| crystal | symmetry | theory | remark | result | experiment |
|---|---|---|---|---|---|
| Al2NP | R3m | GGA-PBE | - | elastic constant C44 52.98 GPa | - |
| In3Ga2AlN6 | P3m1 | PET-OMAD-S (machine-learned potential) | - | elastic constant C44 56.40 GPa | - |
| Ag | Fm-3m | optB86b-vdW | - | elastic constant C44 49.19 GPa; Poisson's ratio (Hill average) 0.364; longitudinal speed of sound in a polycrystal 3.789 km/s; transverse speed of sound in a polycrystal 1.751 km/s; elastic Debye temperature 227.8 K | C44 45.4 GPa (fcc, single crystal, 298 K, adiabatic), Poisson's ratio 0.37 (polycrystal, 295 K), longitudinal speed of sound 3.65 km/s (isotropic), transverse speed of sound 1.61 km/s (isotropic), Debye temperature 215 K (fcc, 298 K) |
| Li3Ga | Fm-3m | GGA-PBE | - | elastic constant C44 30.44 GPa; Poisson's ratio (Hill average) 0.248 | - |
| InSc3Al2N6 | P3m1 | PET-OMAD-S (machine-learned potential) | - | elastic constant C44 38.34 GPa | - |
| GaAlNP | P3m1 | GGA-PBEsol | doubtful | elastic constant C44 41.04 GPa; Poisson's ratio (Hill average) 0.322; Vickers hardness (empirical estimate) 6.752 GPa; longitudinal speed of sound in a polycrystal 6.697 km/s; transverse speed of sound in a polycrystal 3.434 km/s; elastic Debye temperature 459.2 K | - |
| Hg2ZnTe3 | P3m1 | Stillinger-Weber (force field) | - | elastic constant C44 13.20 GPa; Poisson's ratio (Hill average) 0.344; longitudinal speed of sound in a polycrystal 3.029 km/s; transverse speed of sound in a polycrystal 1.477 km/s; elastic Debye temperature 155.9 K | - |
| rock-salt HfN | Fm-3m | SCAN | - | elastic constant C44 125.4 GPa; Poisson's ratio (Hill average) 0.258; longitudinal speed of sound in a polycrystal 6.058 km/s; transverse speed of sound in a polycrystal 3.459 km/s; elastic Debye temperature 509.0 K | C44 150 GPa (rock salt), Poisson's ratio 0.25 (cubic), Debye temperature 421 K (calorimetric) |
| HgBe2STe2 | P3m1 | GGA-PBE | - | elastic constant C44 19.83 GPa; Poisson's ratio (Hill average) 0.384 | - |
| Cu2CdSiSe4 | I-4 | PET-MAD-S 1.6 (machine-learned potential) | - | elastic constant C44 32.33 GPa; Poisson's ratio (Hill average) 0.332; longitudinal speed of sound in a polycrystal 4.184 km/s; transverse speed of sound in a polycrystal 2.096 km/s; elastic Debye temperature 247.9 K | - |
| RuNi2Si6 | I4/mmm | SevenNet-l3i5 (machine-learned potential) | - | elastic constant C44 43.95 GPa; Poisson's ratio (Hill average) 0.427; longitudinal speed of sound in a polycrystal 6.353 km/s; transverse speed of sound in a polycrystal 2.263 km/s; elastic Debye temperature 318.3 K | - |
| Ga5SbP2As4 | R3 | MACE-MPA-0 (machine-learned potential) | - | elastic constant C44 19.41 GPa | - |
| wurtzite ZnS | P63mc | Stillinger-Weber (force field) | - | elastic constant C44 20.43 GPa | C44 28.6 GPa |
| rock salt ZrC | Fm-3m | GGA-PBEsol | - | elastic constant C44 155.8 GPa; Poisson's ratio (Hill average) 0.209; longitudinal speed of sound in a polycrystal 8.312 km/s; transverse speed of sound in a polycrystal 5.042 km/s; elastic Debye temperature 710.2 K | C44 159.3 GPa (cubic, single crystal, 298 K), Poisson's ratio 0.19 (298 K), longitudinal speed of sound 8.24 km/s (298 K), Debye temperature 649 K (calorimetric, per gram-atom of alloy, low-temperature heat capacity) |
| SnCuPF | P4/mmm | CHGNet 0.3.0 (machine-learned potential) | - | elastic constant C44 0.66 GPa; Poisson's ratio (Hill average) 0.404; longitudinal speed of sound in a polycrystal 4.116 km/s; transverse speed of sound in a polycrystal 1.649 km/s; elastic Debye temperature 211.6 K | - |
| SrPbF4 | R-3m | SevenNet-l3i5 (machine-learned potential) | - | elastic constant C44 31.09 GPa; Poisson's ratio (Hill average) 0.310; longitudinal speed of sound in a polycrystal 4.205 km/s; transverse speed of sound in a polycrystal 2.205 km/s; elastic Debye temperature 283.5 K | - |